Within HSE06, Ag2FrRbTe2 (C2/m, #12) is found to have a calculated band gap Eg of 1.2 eV.
AgN2P (I-42d, #122) (at p = 16 GPa) was studied in r2SCAN (remark: without LO-TO splitting), where its top zone-centre optical mode equals 1172 cm-1.
chalcopyrite N2NaP (I-42d, #122) was studied in M06, where its calculated band gap Eg equals 7.3 eV.
Within r2SCAN, ordered Ga1.5Al0.5NP (Cm, #8) (ε_[010] = +1.5%, uniaxial) (remark: without LO-TO splitting) is found to have a top zone-centre optical mode of 573 cm-1.
Within SevenNet-0 (machine-learned potential), ordered KAl0.5In0.5Te2 (I-42m, #121) is found to have an elastic stiffness constant C44 of 4.81 GPa, a νH of 0.293, a longitudinal sound velocity vl (polycrystalline) of 2.281 km s⁻¹, a shear sound speed (polycrystalline) of 1.234 km s⁻¹ and a Debye temperature from elastic constants of 125.0 K.
CaYSn2 (P4/mmm) was studied in PBEsol, where its bulk modulus K equals 54 GPa.
Within PBEsol, B1 PSc is found to have a bulk modulus K of 105 GPa.
Within PBEsol, Co4CuAgAl2 (Cmmm) (remark: doubtful: it relaxed to a cell whose proportions differ from the given one's by over 8%) is found to have a V/N of 12 Å³ per atom.
La4Se3SCl4 (Pm) was studied in HSE06, where its orientationally averaged effective hole mass (harmonic average) equals 0.707 m_0, its shear modulus (VRH average) equals 31.53 GPa, its modulus of elasticity (Hill average) equals 81.57 GPa, its Γ-point frequency of the computational cell's topmost phonon branch equals 243.4 cm-1, its E_mix (ref. LaSeCl and LaSCl, both Pnma) equals 3.531 meV/atom and its νH equals 0.294.
Within r2SCAN+D3(BJ), CuAgGeS2Te (P1) is found to have a calculated band gap Eg of 0.6 eV.
Within PBEsol+SOC, BCo2 (I4/mcm, #140) is found to have a mean density of states in a window of roughly ±0.4 eV centred on EF of 1.061 states/eV per atom, a maximum spin magnetic moment on a single atom of 0.993 Bohr magnetons and a highest atom-resolved orbital moment mL in absolute value of 0.036 Bohr magnetons. When it is measured, the ordered moment is 0.8 μB (tetragonal CuAl2-type, for Co).
Within r2SCAN, HTeY (P-6m2, #187) (ε_[0001] = -3.6%, uniaxial) is found to have a calculated band gap Eg of 1.6 eV.